Computed values

| Compound | Space group | System | Theory | Remark | Result | experiment |
|---|---|---|---|---|---|---|
| trigonal HgS | P3221 | Sb at the S position, sublattice concentration 1/12 | HSE06@PBE | doubtful | calculated widest gap near the Fermi level 0.866 eV | undoped HgS (P3221): band gap = 2.0 eV |
| stishovite (O2Si) | P42/mnm | N at the O position, sublattice concentration 1/16 | hybrid DFT (HSE06) | - | calculated widest gap near the Fermi level 4.359 eV; calculated gap between filled and empty levels 2.950 eV; net spin moment of the cell 1 μB; largest spin moment on one atom 0.600 μB | undoped O2Si (P42/mnm): optical gap = 8.75 eV (single crystal, 290 K, optical absorption threshold) |
| monoclinic Ge3Si5 | Pm | Ga at the Si position (site 5 of 5), sublattice concentration 1/20 | SCAN | - | calculated widest gap near the Fermi level 0.467 eV; calculated gap between filled and empty levels 0.000 eV | - |
| monoclinic MoTe4W | C2/m | - | r2SCAN+rVV10 | - | calculated widest gap near the Fermi level 0.881 eV; calculated gap between filled and empty levels 0.881 eV | - |
| InGaO3 | R3c | - | DFT (PBE) | - | calculated widest gap near the Fermi level 1.728 eV; calculated gap between filled and empty levels 1.728 eV | InGaO3 (β-Ga2O3 type, C2/m): band gap = 3.3 eV (approximate) |
| RbSn2AsBr2 | P-6m2 | S substituting for Br, 1 in 8 | DFT (r2SCAN) | doubtful: the moment doesn't fit the electron count, so bands are partly filled on this k-mesh | calculated widest gap near the Fermi level 0.252 eV; calculated gap between filled and empty levels 0.000 eV | - |
| Pb2SSe | R-3m | neutral S vacancy, under +1.5% of biaxial strain in the (0001) plane ({111} on the underlying cubic axes), 28-atom cell | HSE06@PBE | - | calculated widest gap near the Fermi level 0.481 eV; calculated gap between filled and empty levels 0.481 eV | undoped PbS0.5Se0.5 (alloy, Fm-3m): band gap = 0.33 eV (300 K) |
| open-framework Si (Si24) | Cmcm | C substituting for Si (site 3 of 3), 1 in 36 | HSE06@PBE | doubtful | calculated widest gap near the Fermi level 0.699 eV | undoped Si (orthorhombic o-Si24 (CAS zeolite type), Cmcm): band gap = 1.3 eV (quasidirect, approximate) |
| trigonal AlGaN2 | P3m1 | - | AM05 | - | calculated widest gap near the Fermi level 2.968 eV; calculated gap between filled and empty levels 2.968 eV | - |
| CrF3 | R-3c | neutral F vacancy, 32-atom cell | r2SCAN0 | - | calculated widest gap near the Fermi level 2.202 eV; calculated gap between filled and empty levels 1.615 eV; net spin moment of the cell 25 μB; largest spin moment on one atom 2.689 μB | - |
| orthorhombic HfO4Zr | Pban | - | hybrid DFT (HSE06) | - | calculated widest gap near the Fermi level 5.917 eV; calculated gap between filled and empty levels 5.917 eV | - |
| ilmenite-type AsLiO3 | - | Zn at the Li position, 25% Zn doping | PBE+D3(BJ) | - | calculated widest gap near the Fermi level 2.574 eV; calculated gap between filled and empty levels 0.000 eV | - |
| monoclinic GeN4Si2 | P21/m | neutral Si vacancy (site 1 of 2), 28-site supercell | DFT (PBE) | doubtful: the moment doesn't fit the electron count, so bands are partly filled on this k-mesh | calculated widest gap near the Fermi level 2.654 eV; calculated gap between filled and empty levels 0.000 eV | - |
| In2Ga2Al3Sb7 | Cm | - | r2SCAN+D4 | - | calculated widest gap near the Fermi level 0.367 eV; calculated gap between filled and empty levels 0.367 eV | - |
| monoclinic GeSi3 | C2/m | P at the Ge position, 12.5% P doping | DFT-LDA | - | calculated widest gap near the Fermi level 0.427 eV; calculated gap between filled and empty levels 0.000 eV | - |
| SD-Li2NO2P | - | - | DFT (PBE) | - | calculated widest gap near the Fermi level 5.909 eV; calculated gap between filled and empty levels 5.909 eV | - |
| monoclinic MoS2Se6W3 | Cm | - | DFT (r2SCAN) | - | calculated widest gap near the Fermi level 1.004 eV; calculated gap between filled and empty levels 1.004 eV | - |
| tetragonal GeO4Sn | P-421m | neutral Sn vacancy, 24-site supercell | DFT (PBEsol) | - | calculated widest gap near the Fermi level 1.096 eV; calculated gap between filled and empty levels 0.000 eV | - |
| rhombohedral perovskite AlLaO3 | - | Cd at the Al position, sublattice concentration 1/8 | hybrid DFT (HSE06) | - | calculated widest gap near the Fermi level 5.323 eV; calculated gap between filled and empty levels 0.000 eV; net spin moment of the cell 1 μB; largest spin moment on one atom 0.100 μB | undoped AlLaO3 (R-3c): band gap = 5.6 eV (single crystal, optical measurement) |
| cubic Ba2O6PbZr | Fm-3m | - | DFT (r2SCAN) | - | calculated widest gap near the Fermi level 2.739 eV; calculated gap between filled and empty levels 2.739 eV | - |
| rhombohedral Al3AsB2P4 | R3m | Si at the P position (site 2 of 4), sublattice concentration 1/16 | DFT (r2SCAN) | doubtful: the moment doesn't fit the electron count, so bands are partly filled on this k-mesh | calculated widest gap near the Fermi level 0.574 eV; calculated gap between filled and empty levels 0.000 eV | - |
| orthorhombic Li2NiO2 | - | - | DFT (PBEsol) | - | calculated widest gap near the Fermi level 0.546 eV; calculated gap between filled and empty levels 0.546 eV | - |
| orthorhombic GeO8SiSnTi | Imm2 | N at the O position (next to 1 Ge, 1 Si and 1 Ti), sublattice concentration 1/24 | hybrid DFT (HSE06) | - | calculated widest gap near the Fermi level 2.995 eV; calculated gap between filled and empty levels 2.995 eV; net spin moment of the cell 1 μB; largest spin moment on one atom 0.643 μB | - |
| rhombohedral H2KRb | R-3m | neutral Rb vacancy, 28-site supercell | hybrid DFT (HSE06) | - | calculated widest gap near the Fermi level 3.888 eV; calculated gap between filled and empty levels 0.171 eV; net spin moment of the cell 1 μB; largest spin moment on one atom 0.051 μB | - |